Lattice constant a: calculated and measured

LuAu3Al7 (R-3c)
- calculated, PBE: 8.07 Å
- calculated, r2SCAN: 8.014 Å
- experiment: 7.991 Å (single crystal, 295 K, single-crystal X-ray diffraction)

elpasolite-type NaK2GaF6 (Fm-3m)
- calculated, r2SCAN: 8.215 Å
- experiment: 8.258 Å (293 K, powder XRD)

L21 TiCu2Al
- calculated, r2SCAN: 5.981 Å
- calculated, PBEsol: 5.957 Å
- experiment: 6.024 Å
- experiment: 6.024 Å (diffraction)

Ce3Pd3Bi4 (I-43d)
- calculated, r2SCAN: 10.11 Å
- calculated, vdW-DF3-opt2: 9.978 Å
- calculated, PBEsol: 9.895 Å
- calculated, LDA: 9.813 Å
- calculated, revPBE+D3: 9.859 Å
- calculated, PBE+D3: 9.919 Å
- calculated, PBE: 10.07 Å
- calculated, r2SCAN+D4: 10.06 Å
- experiment: 10.052 Å (X-ray diffraction)
- experiment: 10.058 Å (cubic Y3Sb4Au3 type, XRD)